Q: What does SevenNet-l3i5 (machine-learned potential) give for Ru3Cu3Al2 (R-3m)?
A: The C44 is 19.36 GPa, the Poisson's ratio from the Hill-averaged bulk and shear moduli is 0.419, the vL (polycrystal) is 4.891 km s⁻¹, the vt (polycrystal) is 1.821 km s⁻¹ and the Debye temperature from elastic constants is 257.9 K.

Task: estimate the PET-OMAD-S (machine-learned potential) result for Si₇Sn₃ (R3m).
Answer: C44 25.58 GPa

Task: estimate the MACE-MPA-0 (machine-learned potential) result for Hg₄SSeTe₂ (R3m).
Answer: C44 12.54 GPa, Poisson's ratio from the Hill-averaged bulk and shear moduli 0.333, vL (polycrystal) 2.802 km s⁻¹, vt (polycrystal) 1.402 km s⁻¹ and Debye temperature from elastic constants 145.9 K

Q: What does SevenNet-0 (machine-learned potential) give for CrN₄V₂W (P-3m1)?
A: The C44 is 37.83 GPa, the Poisson's ratio from the Hill-averaged bulk and shear moduli is 0.381, the vL (polycrystal) is 6.509 km s⁻¹, the vt (polycrystal) is 2.856 km s⁻¹ and the Debye temperature from elastic constants is 459.0 K.

Task: estimate the PET-MAD-S 1.6 (machine-learned potential) result for AsGaInN (R3m).
Answer: C44 31.52 GPa, Poisson's ratio from the Hill-averaged bulk and shear moduli 0.368, empirically predicted hardness HV 3.399 GPa, vL (polycrystal) 4.256 km s⁻¹, vt (polycrystal) 1.942 km s⁻¹ and Debye temperature from elastic constants 244.2 K

In the lab, Mg (A3, P63/mmc) shows a Poisson's ratio of 0.291 (298 K). In the lab, Mg (hcp, P63/mmc) shows a longitudinal speed of sound of 5700 m/s, or 5.7 km/s (293 K) and a Debye temperature of 400 K. In the lab, Mg (phase not stated) shows a transverse speed of sound of 3.05 km/s (polycrystal, drawn and annealed).
Q: What does PBE give for dhcp Mg (P63/mmc) (started as P63/mmc)?
A: The C44 is 19.10 GPa, the Poisson's ratio from the Hill-averaged bulk and shear moduli is 0.265, the vL (polycrystal) is 5.969 km s⁻¹, the vt (polycrystal) is 3.375 km s⁻¹ and the Debye temperature from elastic constants is 393.6 K.

Task: estimate the PET-OMat-S (machine-learned potential) result for VW2GeSi5 (I4mm).
Answer: C44 164.7 GPa, Poisson's ratio from the Hill-averaged bulk and shear moduli 0.197, vL (polycrystal) 6.690 km s⁻¹, vt (polycrystal) 4.109 km s⁻¹ and Debye temperature from elastic constants 564.1 K

Task: estimate the PET-OMat-S (machine-learned potential) result for CuNiTe₂ (R-3m).
Answer: C44 37.76 GPa, Poisson's ratio from the Hill-averaged bulk and shear moduli 0.356, vL (polycrystal) 3.749 km s⁻¹, vt (polycrystal) 1.771 km s⁻¹ and Debye temperature from elastic constants 220.1 K

Q: What does MACE-MPA-0 (machine-learned potential) give for Nb4WC2N3 (P-6m2)?
A: The C44 is 113.3 GPa, the Poisson's ratio from the Hill-averaged bulk and shear moduli is 0.324, the vL (polycrystal) is 7.979 km s⁻¹, the vt (polycrystal) is 4.072 km s⁻¹ and the Debye temperature from elastic constants is 612.0 K.

Task: estimate the PET-MAD-S 1.6 (machine-learned potential) result for CdTe₂Zn (R3m).
Answer: C44 16.22 GPa, Poisson's ratio from the Hill-averaged bulk and shear moduli 0.307, vL (polycrystal) 3.423 km s⁻¹, vt (polycrystal) 1.807 km s⁻¹ and Debye temperature from elastic constants 189.9 K

Q: What does rev-vdW-DF2 give for LuMg₃ (Pm-3m)?
A: The C44 is 39.03 GPa and the Poisson's ratio from the Hill-averaged bulk and shear moduli is 0.341.

Task: estimate the PET-MAD-S 1.6 (machine-learned potential) result for Pb2CGe (P3m1).
Answer: C44 22.15 GPa

Q: What does PET-OMat-S (machine-learned potential) give for AgBr₃Cu₂ (I-4m2)?
A: The C44 is 11.53 GPa.

In experiments on Cu (Fm-3m), the C44 is 75.42 GPa (295 K, reviewed average of published adiabatic measurements).
Q: What does LDA give for Cu (copper)?
A: The C44 is 98.49 GPa.

Q: What does PBEsol give for MgS₃ (P-42₁m)?
A: The C44 is -1.94 GPa.

When K (Im-3m) is measured, the C44 is 1.88 GPa (single crystal) and the Poisson's ratio is 0.35 (bcc, 298 K, annealed).
Task: estimate the optB88-vdW result for K (potassium metal) (Im-3m).
Answer: C44 2.62 GPa and Poisson's ratio from the Hill-averaged bulk and shear moduli 0.389